{"compound": "rock salt NaCl", "space_group": "No. 225", "observed": "electronic permittivity = 2.25 (cubic), refractive index = 1.54 (approximate)", "method": "PBEsol", "average high-frequency dielectric constant": 2.566, "mean long-wavelength refractive index": 1.602, "ne − no": 0.000}
{"compound": "rhombohedral GaAl6P7 (gallium aluminum phosphide)", "space_group": "No. 160", "method": "HSE06", "computed minimum vertical band gap [eV]": 3.119}
{"compound": "In2AlP2Sb", "space_group": "Imm2", "system": "+1.5% biaxial strain in the (100) plane, other dimensions held", "method": "PBEsol", "remark": "doubtful: the gap is so narrow that the bands may be crossed or inverted", "computed minimum vertical band gap [eV]": 0.075}
{"compound": "orthorhombic VSnS4 (vanadium tin sulfide)", "space_group": "No. 65", "method": "PBEsol", "D(E) averaged from about 0.2 eV below to about 0.2 eV above EF [states/eV per atom]": 0.394, "spin polarization ratio near the Fermi energy [%]": 63.86, "highest spin magnetic moment among all atomic sites [μ_B]": 1.102}
{"compound": "trigonal TiW3Al2C2 (titanium tungsten aluminum carbide)", "space_group": "No. 164", "system": "P-3m1 ordered phase, 17% dissimilar pairs", "method": "AM05", "remark": "doubtful: it includes the strain energy of another functional's geometry", "enthalpy of formation [eV/atom]": -0.27}
{"compound": "trigonal Mg2ZnO3 (magnesium zinc oxide)", "space_group": "No. 164", "method": "MACE-MPA-0 (machine-learned potential)", "mean atomic volume [Å³/atom]": 9.8}
{"compound": "hexagonal Y3TiO6 (yttrium titanium oxide)", "space_group": "No. 189", "system": "(0001) in-plane biaxial strain of +1%", "method": "r2SCAN", "D(E) averaged from about 0.2 eV below to about 0.2 eV above EF [states/eV per atom]": 0.391, "spin polarization ratio near the Fermi energy [%]": 78.79, "highest spin magnetic moment among all atomic sites [μ_B]": 0.663, "strain energy Es [meV per atom]": 1.350, "average in-plane stress (σxx + σyy)/2 (tensile > 0) [GPa]": 1.600}
{"compound": "cubic Fe", "space_group": "No. 225", "observed": "Fe (bcc, Im-3m): Young's modulus = 211.4 GPa; Fe (α, Im-3m): shear modulus = 82 GPa (293 K)", "method": "LDA", "D(E) averaged from about 0.2 eV below to about 0.2 eV above EF [states/eV per atom]": 1.571, "avg. Fermi velocity vF [10⁵ m/s]": 3.903, "Voigt–Reuss–Hill shear modulus [GPa]": 197.0, "isotropic Young's modulus in the Voigt–Reuss–Hill (VRH) scheme [GPa]": 496.4}
{"compound": "PbZrO3", "space_group": "Pnma", "system": "+1% uniaxial strain along [010]", "method": "PBE", "remark": "doubtful", "hole conductivity effective mass (directional harmonic mean) [m_0]": 0.836}
{"compound": "tetragonal ordered Mg0.25Cd0.5Zn0.25Se", "space_group": "No. 82", "method": "PBE", "crystallographic density Dx [g/cm3]": 4.777, "average nearest-neighbour interatomic distance [Å]": 2.554, "cell parameter a [Å]": 6.034, "unit-cell parameter c [Å]": 12.04, "avg. NN distance at the Se site (4 neighbors) [Å]": 2.613}
{"compound": "trigonal ordered SnS1.75Se0.25", "space_group": "No. 156", "method": "r2SCAN+D3(BJ)", "cell parameter a [Å]": 3.680, "unit-cell parameter c [Å]": 23.92, "crystallographic density Dx [g/cm3]": 4.607, "average nearest-neighbour interatomic distance [Å]": 2.583}
{"compound": "trigonal CrBr2 (chromium bromide)", "space_group": "No. 164", "system": "at a pressure of 3 GPa", "method": "HSE06", "magnetization M [μB/atom]": 1.33}
{"compound": "tetragonal intermetallic MnCo3", "space_group": "No. 123", "system": "(001) in-plane biaxial strain of +1%", "observed": "unstrained Co0.75Mn0.25 (alloy, Fm-3m): saturation moment per atom = 0.5 μB (magnetisation)", "method": "revPBE", "magnetization M [μB/atom]": 2.17}
{"compound": "hexagonal CdS (cadmium sulfide)", "space_group": "No. 186", "system": "shear strain of +2.4% between the [11-20] and [1-100] directions", "method": "PBE", "average nearest-neighbour interatomic distance [Å]": 2.566, "minimum distance from Cd to its nearest neighbors [Å]": 2.566, "maximum first-shell Cd–neighbour separation r_max [Å]": 2.573}
{"compound": "orthorhombic intermetallic AuPb2Ga2", "space_group": "No. 41", "method": "PBEsol", "D(E) averaged from about 0.2 eV below to about 0.2 eV above EF [states/eV per atom]": 0.473}
{"compound": "Al2AsSb", "space_group": "R3m", "method": "r2SCAN", "computed minimum vertical band gap [eV]": 0.895}